Calculated properties

Ta₄N₅ [I4/m]; LDA (remark: doubtful: it includes the strain energy of another functional's geometry); formation energy: -1.49 eV per atom
MnCr₆Ga₆ [Immm]; PET-OMat-S (machine-learned potential); bulk modulus: 128 GPa
Pd₆Si [P4/mmm]; PBEsol; volume: 14.8 Å³ per atom
Ta₃Ti₄ [I4/mmm]; MACE-MPA-0 (machine-learned potential) (remark: doubtful: it relaxed to a cell whose proportions differ from the given one's by over 8%); elastic constant C11: 99.95 GPa; elastic constant C12: 101.6 GPa; elastic constant C13: 98.48 GPa; elastic constant C33: 172.5 GPa; elastic constant C44: 30.63 GPa
CdZn₃Se₃Te [Imm2]; PET-MAD-S 1.6+D3(BJ) (machine-learned potential); transverse speed of sound in a polycrystal: 2.060 km/s; elastic Debye temperature: 234.2 K
coesite (SiO2) [C2/c], -1.6% biaxial strain in the (010) plane; HSE06; computed smallest direct gap: 8.010 eV; energy relative to the unstrained cell: 5.234 meV/atom; mean in-plane stress, positive in tension: -4.172 GPa [measured: unstrained SiO2 (P42/mnm): optical gap 8.75 eV (single crystal, 290 K, optical absorption threshold)]
MnNi₆Sn [P4/mmm]; SevenNet-l3i5 (machine-learned potential); elastic constant C44: 90.35 GPa; Poisson's ratio (Hill average): 0.334; longitudinal speed of sound in a polycrystal: 5.297 km/s; transverse speed of sound in a polycrystal: 2.644 km/s; elastic Debye temperature: 385.9 K
ZrSn₅Ga₂O₂ [Amm2]; TM (remark: doubtful: it includes the strain energy of another functional's geometry); formation energy: -0.61 eV per atom